formula; symmetry; system; method; remark; formation energy from the elements [eV/atom]; lab value
monoclinic Cd6SeS5; Cm; -; DFT (PBEsol); -; -0.63; -
W3CrO12; Pmm2; -; DFT (PBE); -; -1.97; -
orthorhombic Sb2S3; Pnma; atomically thin sheet, 1L nanosheet; PBE+D3(BJ); -; -0.25; -
SnHfSeS3; -; atomically thin sheet; DFT (PBE); -; -0.89; -
hexagonal Hg3Li; P63/mmc; -; r2SCAN meta-GGA; -; -0.21; formation enthalpy = -110 kJ/mol (give or take 0.022, at 291 K)
trigonal MnFe2; P-3m1; -; MACE-MPA-0 (machine-learned potential); not the ground state; 0.07; -
MgO; -; -; PBEsol+D3(BJ); -; -2.95; formation enthalpy = -601.23 kJ/mol (298 K, combustion calorimetry)
tetragonal Fe2YSi2; I4/mmm; -; DFT (PBEsol); -; -0.75; -
Ca3Ag3PSb2; P-6; -; r2SCAN meta-GGA; -; -0.82; -
orthorhombic ZrGeO4; Cmmm; -; DFT (PBEsol); -; -2.54; -
ilmenite SnCdO3; R-3; -; r²SCAN+rVV10; doubtful: it includes the strain energy of another functional's geometry; -1.76; -
monoclinic WZnO4; C2/c; -; DFT (PBE); doubtful: it includes the strain energy of another functional's geometry; -1.93; WZnO4 (P2/c): formation enthalpy = -293 kcal/mol (298 K)